crystal  space group  functional  formation energy per atom [eV/atom]  measured
stillwellite-type BaBAsO<sub>5</sub>  -  r2SCAN+rVV10  -2.44  -
scandium rhodium oxide (Sc<sub>3</sub>RhO<sub>6</sub>)  R-3  r2SCAN+rVV10  -3.17  -
bismuth nickel oxide (Bi<sub>2</sub>NiO<sub>6</sub>)  P4<sub>2</sub>/mnm  HSE06  -0.88  -
praseodymium cobalt iodide (Pr<sub>2</sub>Co<sub>2</sub>I)  P6<sub>3</sub>/mmc  r2SCAN  -0.58  -
La2InSi2  P4/mbm  r2SCAN+rVV10  -0.77  -
SrAu<sub>2</sub>S<sub>4</sub>O<sub>16</sub>  Fddd  HSE06  -1.29  -
molybdenum nickel phosphide (MoNiP)  Pnma  r2SCAN  -0.55  -
BiTeSe<sub>4</sub>  P2/m  r2SCAN+D3  -0.09  -
Pd6Ag5Sn  P2/m  r2SCAN  -0.20  -
Hg2Cd2ZnSe5  I-4m2  r2SCAN+rVV10  -0.54  -
silver scandium selenide (AgScSe<sub>2</sub>)  R3m  r2SCAN  -1.27  -
Ba2MgTeO6  Fm-3m  r2SCAN  -2.52  -
Ca<sub>4</sub>Al<sub>15</sub> intermetallic  R-3m  r2SCAN  -0.12  -
LaRhIn intermetallic  P-62m  r2SCANh  -0.88  -
iron cobalt boride (Fe<sub>2</sub>Co<sub>21</sub>B<sub>6</sub>)  Fm-3m  r2SCAN  -0.11  -
zinc-blende ZnS  F-43m  r2SCANh  -1.03  formation enthalpy = -206.1 kJ/mol